DFT results

compound & symmetry & functional & result & measured \\
\hline
MgCaK2F6 & Fm-3m & r2SCAN & crystallographic density D_x 2.903 g/cm³; avg. NN distance r_NN 2.194 Å; length of lattice vector a 8.373 Å; Mg–neighbour distance averaged over the 6 closest atoms 1.971 Å; Ca–neighbour distance averaged over the 6 closest atoms 2.215 Å & - \\
MoTi2 & P-3m1 & PBEsol & crystallographic density D_x 6.741 g/cm³; avg. NN distance r_NN 2.666 Å; length of lattice vector a 4.404 Å; unit-cell parameter c 2.811 Å; average of the 8 shortest interatomic distances from the Ti site 2.758 Å & - \\
Ir2BaP2 & I4/mmm & PBEsol & crystallographic density D_x 9.979 g/cm³; avg. NN distance r_NN 2.552 Å; length of lattice vector a 3.940 Å; unit-cell parameter c 12.51 Å; average of the 4 shortest interatomic distances from the Ir site 2.356 Å & a = 3.946, c = 12.572 Å (diffraction) \\
PtLi8O6 & R-3 & PBEsol & crystallographic density D_x 4.570 g/cm³; avg. NN distance r_NN 1.915 Å; length of lattice vector a 5.405 Å; unit-cell parameter c 14.93 Å; average of the 6 shortest interatomic distances from the Pt site 2.058 Å & a = 5.415, c = 15.014 Å (X-ray diffraction) \\
YScB4 & Pmmm & PBEsol & crystallographic density D_x 4.507 g/cm³; avg. NN distance r_NN 2.073 Å; Y–neighbour distance averaged over the 12 closest atoms 2.627 Å; Sc–neighbour distance averaged over the 12 closest atoms 2.584 Å & - \\
RbKCl2 & P4/mmm & PBEsol & crystallographic density D_x 2.464 g/cm³; avg. NN distance r_NN 3.205 Å; K–neighbour distance averaged over the 6 closest atoms 3.205 Å; Rb–neighbour distance averaged over the 6 closest atoms 3.205 Å & K0.5Rb0.5Cl (alloy, rock salt, Fm-3m): density = 2.434 g/cm³ (300 K, X-ray density) \\
ScP2 & P6/mmm & r2SCAN & crystallographic density D_x 3.552 g/cm³; avg. NN distance r_NN 2.534 Å; length of lattice vector a 4.050 Å; unit-cell parameter c 3.519 Å; average of the 3 shortest interatomic distances from the P site 2.338 Å & - \\
Al6ScLi & Fm-3m & PBEsol & crystallographic density D_x 2.688 g/cm³; avg. NN distance r_NN 2.858 Å; length of lattice vector a 8.083 Å; Sc–neighbour distance averaged over the 12 closest atoms 2.858 Å; Li–neighbour distance averaged over the 12 closest atoms 2.858 Å & - \\
ZrY3B8 & P6/mmm & PBEsol & crystallographic density D_x 5.416 g/cm³; avg. NN distance r_NN 2.114 Å; length of lattice vector a 6.499 Å; unit-cell parameter c 3.726 Å; Y–neighbour distance averaged over the 12 closest atoms 2.655 Å; Zr–neighbour distance averaged over the 12 closest atoms 2.612 Å & - \\
ordered Cd0.5Hg0.5Se & R3m & PBEsol & crystallographic density D_x 6.829 g/cm³; avg. NN distance r_NN 2.646 Å; length of lattice vector a 4.331 Å; unit-cell parameter c 21.15 Å; average of the 4 shortest interatomic distances from the Hg site 2.657 Å & - \\
MoTiN & P3m1 & PBEsol & crystallographic density D_x 7.312 g/cm³; avg. NN distance r_NN 2.065 Å; length of lattice vector a 2.992 Å; unit-cell parameter c 4.622 Å; average of the 6 shortest interatomic distances from the N site 2.073 Å & - \\
Mg2CaAs2 & P-3m1 & PBEsol & crystallographic density D_x 3.452 g/cm³; avg. NN distance r_NN 2.722 Å; length of lattice vector a 4.338 Å; unit-cell parameter c 7.041 Å; average of the 7 shortest interatomic distances from the As site 2.828 Å & density = 3.4 g/cm³ (Al2CaSi2 type, X-ray density), a = 4.34, c = 7.13 Å (CaAl2Si2 type, trigonal, literature diffraction) \\